stannite Cu2ZnGeTe4, Ta substitutional on Ge (TaGe), 1-in-4 replacement / PBE0 (remark: doubtful: a missing or small moment may come from starting with too little spin, or none) / computed widest DOS gap near the Fermi level EF: 0.482 eV / computed energy gap between occupied and unoccupied states: 0.000 eV / total magnetic moment per cell: 0.000 μB / max. atomic spin moment ms: 0.000 μB
LiLa2FeO6 (space group R-3), P substitutional on Fe (PFe), 1-in-4 replacement / HSE12 (remark: not the ground state) / computed widest DOS gap near the Fermi level EF: 3.044 eV / computed energy gap between occupied and unoccupied states: 3.044 eV / total magnetic moment per cell: 9 μB / max. atomic spin moment ms: 2.802 μB
NaTaO3 (space group Cmcm), neutral Ta-on-Na antisite (4-fold site), 40-atom cell / DFT-HSE06 (remark: doubtful: the moment doesn't fit the electron count, so bands are partly filled on this k-mesh) / computed widest DOS gap near the Fermi level EF: 3.043 eV / computed energy gap between occupied and unoccupied states: 0.000 eV / total magnetic moment per cell: 1.5 μB / max. atomic spin moment ms: 1.364 μB [experiment: undoped NaTaO3 (perovskite, Pnma): band gap = 4.0 eV (powder, solid-state synthesis at 850 °C)]
HgAlSCl (space group P3m1), Tl substituting for Hg, 1 in 9 / HSE06+D3(BJ) / computed widest DOS gap near the Fermi level EF: 1.498 eV / computed energy gap between occupied and unoccupied states: 0.000 eV
Sc2In3AlN6 (space group Cm), neutral N interstitial, 24-atom cell / N12-SX / computed widest DOS gap near the Fermi level EF: 1.282 eV / computed energy gap between occupied and unoccupied states: 1.282 eV / total magnetic moment per cell: 0.998 μB / max. atomic spin moment ms: 0.280 μB
zircon ScVO4, Pt substitutional on Sc (Pt_Sc), 1-in-6 replacement / DFT-HSE06 / computed widest DOS gap near the Fermi level EF: 2.459 eV / computed energy gap between occupied and unoccupied states: 2.459 eV / total magnetic moment per cell: 1 μB / max. atomic spin moment ms: 0.593 μB [experiment: undoped ScVO4 (I41/amd): optical gap = 3.49 eV (77 K, lowest band of the luminescence excitation spectrum)]
K2LaO6I (space group Fm-3m) / DFT (LDA) / computed widest DOS gap near the Fermi level EF: 2.479 eV / computed energy gap between occupied and unoccupied states: 2.479 eV
TiV2MoO10 (space group P4), neutral O vacancy defect (Va_O) (next to 1 Mo and 1 V), supercell of 28 atoms / DD-PBE0 (remark: doubtful) / computed widest DOS gap near the Fermi level EF: 1.119 eV
YPb2SbO6 (space group C2/m), Ba substitutional on Y (BaY), 1-in-4 replacement / DFT-HSE06 / computed widest DOS gap near the Fermi level EF: 3.159 eV / computed energy gap between occupied and unoccupied states: 0.000 eV
CuAlSnSe4 (space group I-4) / DFT-HSE06 / computed widest DOS gap near the Fermi level EF: 1.778 eV / computed energy gap between occupied and unoccupied states: 1.778 eV [experiment: CuAlSnSe4 (tetragonal): band gap = 1.9 eV]
WCl2Br2 (space group Immm) / B3LYP (remark: doubtful) / computed widest DOS gap near the Fermi level EF: 1.341 eV
InAl7N8 (space group Pm), neutral N vacancy defect (VN) (site 3 of 8), supercell of 32 atoms / r²SCAN+D3(BJ) (remark: doubtful: the moment doesn't fit the electron count, so bands are partly filled on this k-mesh) / computed widest DOS gap near the Fermi level EF: 2.347 eV / computed energy gap between occupied and unoccupied states: 0.000 eV
KMnF2Cl2 (space group C2/m), neutral F vacancy defect (VF), supercell of 24 atoms / DFT-HSE06 (remark: not the ground state) / computed widest DOS gap near the Fermi level EF: 2.134 eV / computed energy gap between occupied and unoccupied states: 2.134 eV / total magnetic moment per cell: 17 μB / max. atomic spin moment ms: 4.166 μB
CuHg2InS4 (space group Pmn21) / DFT-HSE06 / computed widest DOS gap near the Fermi level EF: 0.756 eV / computed energy gap between occupied and unoccupied states: 0.756 eV
cotunnite HfO2 (space group Pnma), Pd substituting for Hf, 1 in 8 / DFT-HSE06 / computed widest DOS gap near the Fermi level EF: 3.462 eV / computed energy gap between occupied and unoccupied states: 3.462 eV [experiment: undoped HfO2 (monoclinic, P21/c): band gap = 6.0 eV (approximate)]
Ge13Si (space group R3), P substitutional on Ge (PGe) (site 1 of 5), 7.69% P doping / rSCAN / computed widest DOS gap near the Fermi level EF: 0.409 eV / computed energy gap between occupied and unoccupied states: 0.000 eV